DFT results

[HSE06] ZnLi2SiTe2Se2 (#7): calculated smallest valence-to-conduction band separation at the same k-point = 2.44 eV, calculated band gap in the presence of spin-orbit coupling = 2.30 eV
[r²SCAN+rVV10] Hf8C4N3 (#12): net magnetic moment μ = 0.0 μB/atom
[r²SCAN] Li2Si2O5 (Pbcm): formation enthalpy = -2.8 eV per atom; vs observed: Li2Si2O5 (Ccc2): formation enthalpy = -2560 kJ/mol, or -2.948 eV/atom (powder, 298.15 K, hydrofluoric acid solution calorimetry)
[r²SCAN] Mg7CaSi8As16 (#1): ρ = 3.56 g/cc, E_hull (compound itself excluded from the hull) = 35 meV/atom, crystal binding energy relative to isolated atoms = 3.47 eV per atom